LDA predicts that half-Heusler TiNiSn has an average volume per atom of 16.4 Å^3/atom. Experiment gives it a volume of 17.47 Å³/atom (diffraction).
TPSS gives vacancy-ordered double perovskite Rb2TiCl6 (Fm-3m) (remark: doubtful) an electron band mass of 2.61 m_0.
PBEsol gives B2 MgAg (Pm-3m) (+1.5% (001) biaxial strain) an in-plane ρλ product of 9.053 10⁻¹⁶ Ω m², a (ρλ)_c of 9.092 10⁻¹⁶ Ω m² and a strain energy E<sub>s</sub> of 1.097 meV atom⁻¹.
PET-OMat-S (machine-learned potential) predicts that Pb2SnSSe2 (I4mm) has an average volume per atom of 28.5 Å^3/atom.